Calculated properties

monoclinic Cu2GeS3 in Cc by DFT (PBEsol) -> calculated minimum direct energy gap 0.181 eV; vs observed: band gap = 1.59 eV (exciton photoluminescence)
monoclinic Ta4HfC3N in Cm, +1% [100] uniaxial strain by PET-OMAD-S (machine-learned potential) -> E_strained − E_unstrained 1.274 meV/atom, axial stress under uniaxial loading (tensile positive) 3.332 GPa
half-Heusler PtTiGe in F-43m by TASK -> hole effective mass (harmonic mean over directions) 0.560 m_e
tetragonal Y4O4IBr3 in I4mm by MVS (remark: doubtful) -> electron effective mass 1.44 m_e